compound, symmetry, system, method, remark, theoretical band gap [eV], measured
AuBr2K, "P6_3/mmc, no. 194", -, HSE, -, 4.43, -
Cd2MgS3, "P3m1, no. 156", -, CAM-B3LYP, -, 5.17, -
GeInSb, "P3m1, no. 156", -, r²SCAN, -, 0.00, -
Br3Cs2HgI, "Immm, no. 71", -, r²SCAN, -, 0.92, -
MgPbS2, P63mc, -, HSE, -, 2.28, -
Zn2SSe, P-4m2, at 1.5 GPa, GGA-PBEsol, -, 1.63, -
MgPbSe6Sn4, "P2/m, no. 10", [001]–[010] shear strain: +3.6%, SCAN+rVV10, -, 0.00, -
ScAuAg2, I4/mmm, -, HISS, -, 0.00, -
O3SSi2, "C2, no. 5", -, WC, -, 4.74, -
GeIrLiZr, "F-43m, no. 216", -, WC, -, 1.53, -
HfO6Sn2, "P-31m, no. 162", "ε_[0001] = +2.4%, uniaxial", r²SCAN, -, 3.76, -
Ba2WMoO8, I-4, -, mBJ, -, 4.96, -
Hg2MgS4Sn, "Cm, no. 8", -, HSE, doubtful, 0.84, -
AgSn2, "Fm-3m, no. 225", at the lattice parameters of CuSn2, HISS, -, 0.00, -
PPdTi, "P-62m, no. 189", at the lattice parameters of ScPdP, HSE, -, 0.00, -
ordered In0.5Al0.5Cl3, "C2, no. 5", +1% biaxial strain parallel to (001), rVV10, -, 3.22, -
S3Sc2, "P-3m1, no. 164", -, HSE06+D3(BJ), -, 2.28, S3Sc2 (Fddd): band gap = 2.8 eV
AlGa2Ni2, "P-3m1, no. 164", -, HSE, -, 0.00, -
ordered Si0.5Sn0.5, "I2_12_12_1, no. 24", -, r²SCAN, -, 0.46, -
Zr4V2CN5, P3m1, -, GGA-PBEsol, -, 0.00, -
GaGePt4, "P4/mmm, no. 123", -, HSE12s+SOC, -, 0.00, -
L10 NiFe, P4/mmm, "+1.5% biaxial strain in the (110) plane, other dimensions held", HSE, doubtful: it relaxed to a cell whose proportions differ from the given one's by over 8%, 0.00, -
HMg2Sb, "P4/nmm, no. 129", -, WC, -, 0.00, -
Mg2TiO4, P-3m1, -, DD-r²SCANH, -, 7.63, -
InAl5PAs5, Pmm2, at 4 GPa, r²SCAN, -, 1.56, -
C, Fd-3m, -1.2% uniaxial strain along [111], r²SCAN, -, 4.36, "unstrained C (diamond, Fd-3m): band gap = 5.5 eV (bulk)"
CuTi3, "I4/mmm, no. 139", -, r²SCAN, -, 0.00, -
AlB4Mo, "P6/mmm, no. 191", "ε_[1-100] = -1.6%, uniaxial", HSE, -, 0.00, -
BaLaP2Pd2, "P-3m1, no. 164", -, HSEsol+SOC, -, 0.00, -
rhombohedral BiAlO3, R3c, +6.75% shear strain between [1-100] and [11-20], DD-RSH-CAM, -, 4.34, -
MgO3Zn2, "I4/mmm, no. 139", +1.5% biaxial strain parallel to (001), LAK, -, 2.34, "MgO3Zn2 (alloy, P63mc): band gap = 3.99 eV (film, optical transmission)"
TiSiC2, P-4m2, at 4.5 GPa, r²SCANh, -, 1.50, -